DFT-r2SCAN gives rhombohedral ZnMg4Ca2 (R-3m) a cell volume per atom of 25.3 A^3/atom.
DFT-PBEsol gives monoclinic BiAlCdTe (Cm) a cell volume per atom of 33.0 A^3/atom.
DFT-PBEsol predicts that orthorhombic MoTa2N3 (Pmc21) has a cell volume per atom of 11.0 A^3/atom.
rev-vdW-DF2 predicts that monoclinic TiBrClI (P21/m) has a cell volume per atom of 29.1 A^3/atom.
DFT-PBEsol predicts that Pb3STeSe (C2) has a cell volume per atom of 29.0 A^3/atom.
DFT-r2SCAN predicts that BaAgCuSe2 (Cmme) has a cell volume per atom of 24.5 A^3/atom.
PET-OMat-S+D3(BJ) (machine-learned potential) predicts that monoclinic BiSbSSe2 (Cm) has a cell volume per atom of 26.6 A^3/atom.
r²SCAN+SOC predicts that La2Ru2Ir2AsP3 (C2) has a cell volume per atom of 18.4 A^3/atom.
DFT-r2SCAN predicts that monoclinic NiHf2Si2 (C2/m) has a cell volume per atom of 15.5 A^3/atom.
DFT-PBEsol gives tetragonal ordered AlAs0.5P0.5 (P4/mmm) a cell volume per atom of 17.0 A^3/atom.
DFT-PBEsol gives monoclinic SnMg4Te4Se (Cm) a cell volume per atom of 33.3 A^3/atom.
DFT-r2SCAN gives orthorhombic Pd4Pt3Hf (Immm) a cell volume per atom of 15.5 A^3/atom.
PET-OMat-S (machine-learned potential) gives rhombohedral Ru2Te3 (R-3) a cell volume per atom of 22.8 A^3/atom.
PET-OMAD-S (machine-learned potential) predicts that monoclinic SnZrCa2S6 (P21/c) has a cell volume per atom of 21.6 A^3/atom.
DFT-PBEsol gives monoclinic InZr2 (C2/m) a cell volume per atom of 21.9 A^3/atom.
DFT-HSE06 predicts that cubic ordered Mg0.25Cd0.75Se (P-43m) has a cell volume per atom of 28.3 A^3/atom.
DFT-PBEsol gives tetragonal InPt8 (I4/mmm) a cell volume per atom of 15.4 A^3/atom.
DFT-HSE06 predicts that orthorhombic Pt2Pd6Rh (Immm) has a cell volume per atom of 14.8 A^3/atom.
DFT-r2SCAN predicts that GdInO3 (Pnma) has a cell volume per atom of 13.2 A^3/atom. As measured, GdInO3 (P63cm) has a volume of 14.27 Å³/atom (273 K, diffraction).
SevenNet-l3i5 (machine-learned potential) gives orthorhombic GaCeO3 (Pnma) a cell volume per atom of 12.1 A^3/atom.
DFT-r2SCAN gives monoclinic Bi2BaLi4 (C2/m) a cell volume per atom of 26.0 A^3/atom.
DFT-r2SCAN gives monoclinic ZrO2 (C2/m) a cell volume per atom of 14.9 A^3/atom. Measurements on ZrO2 (P21/c) find a volume of 11.88 Å³/atom (diffraction).
DFT-PBEsol predicts that hexagonal Al3As2Sb (P63mc) has a cell volume per atom of 24.9 A^3/atom.
DFT-PBEsol gives tetragonal CoHf2Ge2 (P4/mbm) a cell volume per atom of 16.0 A^3/atom.